DFT results

compound & symmetry & system & functional & remark & result & experiment \\
\hline
CdZnSn2SbP3 & P1 & at 8 GPa & r2SCAN meta-GGA & - & computed smallest direct gap 0.896 eV & - \\
Ca-Au-Ag compound CaAuAg & No. 44 & - & HSE06 hybrid DFT & - & lowest optical phonon at the zone centre (negative if imaginary) 49.23 cm⁻¹ & - \\
CdZn$_{3}$SSe$_{3}$ & No. 156 & - & DFT (PBEsol) & without LO-TO splitting & top optical phonon 312 cm⁻¹ & - \\
La-Cu-Sn compound La$_{2}$Cu$_{2}$Sn & No. 71 & - & optB88-vdW & doubtful: it includes the strain energy of another functional's geometry & energy of formation -0.5 eV per atom & - \\
ZrPtGe & F-43m & at 1.5 GPa & HSE06 hybrid DFT & - & volume 19 Å³ per atom & ZrPtGe (Pnma) at ambient pressure: volume = 16.91 Å³/atom (295 K, diffraction) \\
cesium magnesium bismuth bromide (CsMgBiBr$_{6}$) & No. 149 & - & DFT-LDA & - & mean electron mass 0.89 electron masses & - \\
Ti-Au compound Ti$_{3}$Au & No. 123 & - & DFT (PBEsol) & without LO-TO splitting & top optical phonon 282 cm⁻¹ & - \\
HfTi2Al4 & I4/mmm & - & r2SCAN meta-GGA & - & resistivity at 300 K 30 μΩ cm & - \\